Calculated properties

compound  space group  case  method  remark  atomic volume [A^3/atom]  experiment
rhombohedral Mg3CdSTe3  R3m  -  HSE06  -  31.1  -
monoclinic SnSe2O6  P21/c  +2.4% isotropic strain within the (100) plane  LDA  -  14.5  -
trigonal TiAs2O6F2  P-3  -  BEEF-vdW  -  15.0  -
tetragonal Y2Zr2Ag  I4/mmm  -  PBEsol  -  23.9  -
CdZnGeS4  I-4  -  vdW-DF-cx  -  21.8  -
tetragonal BeCu2SiS4  I-42m  -  r²SCAN  -  16.6  -
ScZrCuZn  P4mm  -  r2SCAN+D3(BJ)  -  17.4  -
rhombohedral ordered Ga0.2Al0.8Sb  R3m  -  r2SCAN+D3(BJ)  -  28.9  -
4H-carborundum  -  P63mc starting geometry  PET-OMAD-S (machine-learned potential)  -  10.4  SiC (R3m): volume 10.33 Å³/atom (diffraction)
triclinic MgSc2SeS2Te  P1  -  r²SCAN  -  29.8  -
MgYZnGa  F-43m  -  HSE06  -  20.3  -
tetragonal CuGa3P2Se2  P-4m2  -  r²SCAN  -  21.0  -
tetragonal YSc2InN4  P4mm  +1.5% isotropic strain within the (001) plane  MS0  -  12.9  -
tetragonal CaRhMnSi2  I-4m2  -  HSE06  doubtful  17.1  -
Ru2Ga3  I4/mmm  -  rev-vdW-DF2  -  14.0  -
monoclinic Cd3ZnS3Te  Pm  -  rMS-RPBEl  -  26.8  -
monoclinic Rb2CuAgZn2Se4  C2/m  -  LDA  -  24.8  -
MgCdSi2As4  I-4  -2.4% uniaxial strain along [110]  r²SCAN  -  23.4  -
trigonal KGaPH  P3m1  -  r²SCAN  -  19.9  -
cubic TiGe  P213  -  BEEF-vdW  -  16.5  -
SrBi2O6  P-31m  at 6 GPa  MACE-MPA-0 (machine-learned potential)  -  15.5  SrBi2O6 (P-31m) at ambient pressure: volume 15.77 Å³/atom (diffraction)
hexagonal strontium zinc oxysulfide  P63mc  -  r²SCAN  -  19.3  -
ZnSnSbP  Cc  -  LDA  -  25.5  -
Ag2AlGaS4  I-4  -  r²SCAN  -  21.4  -